Calculated properties

cubic SiC2N4 in Pn-3m, +3% biaxial strain in (001), no Poisson relaxation / DFT (PBEsol) / electron effective mass: 1.16 m_e
triclinic C6H12N2S4 in P-1, under 1 GPa / r2SCAN+D3(BJ) (remark: doubtful) / electron effective mass: 0.58 m_e
monoclinic C6H9N3S2 in P2_1, (001) biaxial strain, ε = +2.4% / DFT-LDA / electron effective mass: 2.82 m_e
trigonal TiSnPtS6 in P3m1 / DFT-LDA (remark: doubtful: the gap is so narrow that the bands may be inverted) / electron effective mass: 0.83 m_e
tetragonal tungsten bronze K3Li2Nb5O15 in P4/mbm, (110) biaxial strain, ε = +1.5% / r2SCAN meta-GGA / electron effective mass: 0.54 m_e
SrTa2O6 in C2/m, +1.5% biaxial strain in the (100) plane, other dimensions held / DFT (PBEsol) / electron effective mass: 1.14 m_e
triclinic C14H12Cl6Si2 in P-1 / r2SCAN+D3(BJ) (remark: doubtful) / electron effective mass: 2.57 m_e
monoclinic Cs2InSb in P2_1/m, +1% strain along [010], no Poisson relaxation / DFT (PBEsol) (remark: doubtful: the gap is so narrow that the bands may be inverted) / electron effective mass: 0.56 m_e
Mg2C3 in Pnnm, +2% biaxial strain in the (001) plane, other dimensions held / DFT (PBEsol) / electron effective mass: 0.46 m_e
NaLaTi2O6 in P4/mmm / PBEsol+U (remark: doubtful) / electron effective mass: 0.68 m_e
CaZnO2 in Pmmn / DFT (PBEsol) / electron effective mass: 0.31 m_e
trigonal GeP2O6F2 in P-3, cell parameters taken from SnP2O6F2 / r2SCAN+D3(BJ) / electron effective mass: 0.84 m_e
triclinic C16H10ZnN4O2 in P-1, under 4 GPa / rVV10 (remark: doubtful) / electron effective mass: 4.33 m_e
KNaSr2Cl6 in R3 / r2SCAN meta-GGA / electron effective mass: 0.45 m_e
triclinic Mg3ZnPb2S4Se2 in P1, (001) biaxial strain, ε = +0.75% / DFT (PBEsol) / electron effective mass: 0.59 m_e
hexagonal Y2O3 in P-3m1 / DFT-LDA / electron effective mass: 0.77 m_e
orthorhombic BaSr3SeTe3 in Amm2, +2% biaxial strain in (010), no Poisson relaxation / DFT-LDA (remark: doubtful) / electron effective mass: 0.33 m_e
tetragonal Li2TlCl5 in I4mm / DFT (PBEsol) / electron effective mass: 0.47 m_e
tetragonal LiIn5S4Se4 in P-42m, +1% [110] uniaxial strain / DFT (PBEsol) / electron effective mass: 0.14 m_e
orthorhombic MgSnO2 in Pmmn / PBEsol+D3 / electron effective mass: 0.50 m_e
Rb2Al2BiAsH2 in Pm, -2.4% uniaxial strain along [010], other dimensions held / DFT (PBEsol) / electron effective mass: 0.13 m_e
rhombohedral InSbSeTe2 in R3m / TPSS (remark: doubtful: the gap is so narrow that the bands may be inverted) / electron effective mass: 0.10 m_e
In3GaSe3S in Cm, -2% biaxial strain in the (100) plane / DFT-LDA / electron effective mass: 0.13 m_e
zinc-blende ZnTe, +1.2% shear deformation between [110] and [001] / DFT (PBEsol) / electron effective mass: 0.08 m_e [experimental value: unstrained ZnTe (F-43m): electron mass 0.13 m_e]
hexagonal Mg2ZnBN3 in P6_3/mmc, (0001) biaxial strain, ε = -0.75% / HSE06 hybrid DFT / electron effective mass: 0.29 m_e
hexagonal Li2NbVS4 in P-6m2 / r2SCAN meta-GGA (remark: doubtful: the gap is so narrow that the bands may be inverted) / electron effective mass: 0.85 m_e
monoclinic Mg2CdSn3O6 in Cm / vdW-DF2 / electron effective mass: 0.36 m_e
trigonal LaGaN2 in P3_121, -3.6% strain along [0001], no Poisson relaxation / TASK / electron effective mass: 1.22 m_e
rhombohedral TlLi2BiCl6 in R-3 / HSE06 hybrid DFT / electron effective mass: 0.79 m_e
triclinic C5H3BrN2O2 in P1, under 4 GPa / optB88-vdW / electron effective mass: 1.87 m_e
orthorhombic AlB3N4 in Amm2 / TASK / electron effective mass: 0.62 m_e
orthorhombic PtCuPS2 in Cmc2_1 / MS2 (remark: doubtful: the gap is so narrow that the bands may be inverted) / electron effective mass: 0.34 m_e